First-principles data

Formula  Symmetry  Case  Functional  Remark  Result  experiment
BaFCl  #216  -  DFT (LDA)  without LO-TO splitting  highest zone-center phonon 219 cm-1  -
MgZn₄O₅  #160  -  DFT (LDA)  -  calculated smallest direct gap 0.881 eV  Zn0.8Mg0.2O (alloy, Fm-3m): smallest direct gap 4.73 eV (film, abstract says band gap)
Zn₃SeTe₂  #156  -  DFT-PBEsol  -  volume 26.1 Å³/atom  -
FePd  #194  biaxial ε∥ = -1%, (0001) plane  DFT-PBE  -  density of states within about 0.2 eV of the Fermi level 0.741 states/eV per atom; mean Fermi velocity 3.987 10⁵ m/s; spin polarisation near the Fermi level -62.60 %; largest spin moment on one atom 2.953 μB  unstrained FePd (P4/mmm): ordered moment 2.9 μB (for Fe, neutron diffraction)
Ba3PbS4  Pm-3m  -  DFT-PBEsol  -  electron effective mass 0.21 m_e  -
MnBi₂P₂I₂  #166  biaxial ε∥ = -1%, (0001) plane  DFT (LDA)  -  largest spin moment on one atom 3.941 μB; energy relative to the unstrained cell 1.469 meV/atom; mean in-plane stress, positive in tension -0.897 GPa  -
Sn₃SiO₈  #3  -  rigid-ion Morse (force field)  -  bulk modulus 215 GPa  -
Sc4Ga3BN8  Pm  -  DFT-PBE  -  volume 12.4 Å³/atom  -